compound	space group	lab value	method	volume [Å³/atom]
spinel LiTi2O4	Fd-3m	volume = 10.55 Å³/atom (diffraction)	vdW-DF2	11
CuSO4·5H2O	P-1	volume = 8.55 Å³/atom (295 K, diffraction)	rVV10	9
KAl3(SO4)2(OH)6	R-3m	volume = 9.32 Å³/atom (diffraction)	DFT-LDA	9
monoclinic B5BaKO9	P21/c	volume = 12.29 Å³/atom (296 K, diffraction)	revTPSS	13